Calculated properties

compound & space group & case & method & remark & result & observed \\
\hline
hexagonal La2O3 & P-3m1 & (0001) surface, 18.1 Å film & PBEsol & - & calculated E$_g$^dir 3.955 eV & La2O3 (C-form, Ia-3): optical gap 5.6 eV (film, onset of strong absorption, UV absorption edge) \\
orthorhombic NiPdSi$_2$ & Pmn2$_1$, orthorhombic & Zn$_{\mathrm{Si}}$ center (site 2 of 2), sublattice concentration 1/16 & r2SCAN & - & energy of substitution 0.00 eV & - \\
orthorhombic Co$_2$MoTa & Pmmm, orthorhombic & - & PBEsol & - & density of states within about 0.2 eV of the Fermi energy 0.905 states/eV per atom; average Fermi velocity 4.115 10⁵ m/s & - \\
GeBiSbTe4 & R3m & sheet, 1 layer & rev-vdW-DF2 & doubtful & E$_{vac}$ − E$_{VBM}$ 5.38 eV & - \\
(11$\bar{2}$0)-oriented trigonal Al$_3$NPAs surface & P3m1, trigonal & t$_{film}$ = 7.3 Å & r2SCAN & - & electron affinity 3.79 eV & - \\
monoclinic InSc$_2$Y$_9$N$_{12}$ & C2/m, monoclinic & - & HSE06 & - & calculated band gap E$_g$ 1.47 eV & - \\
rhombohedral Sb$_2$Se$_2$Te & R$\bar{3}$m, rhombohedral & atomically thin sheet, number of layers: 1 & PBE+D3 & - & calculated E$_g$^dir 1.026 eV & - \\
CoAuAl3 & P3m1 & (11-20) surface, 4.1 Å film & PBE & - & calculated band gap E$_g$ 0.00 eV & - \\
hexagonal close-packed aluminum & - & - & LDA & - & volume per atom 15.8 Å³ per atom & Al (Fm-3m): volume 16.41 Å³/atom (diffraction) \\
(010)-oriented monoclinic ordered W$_{0.5}$Mo$_{0.5}$CS surface & Cm, monoclinic & t$_{film}$ = 5.6 Å & LDA & - & calculated band gap E$_g$ 0.00 eV & - \\
In2GaAlP4 & Cm & (010) surface, 4.0 Å film & r2SCAN & - & surface energy γ 0.65 J m-2 & - \\
cuprite (cuprous oxide) & - & - & PBEsol & - & unit-cell parameter a 4.232 Å; density 6.269 g/cm3; ⟨d$_{NN}$⟩ 1.833 Å; shortest interatomic contact 1.833 Å & a = 4.26 Å (cubic), density 6.104 g/cm³ (cuprite, X-ray density from cell volume, diffraction) \\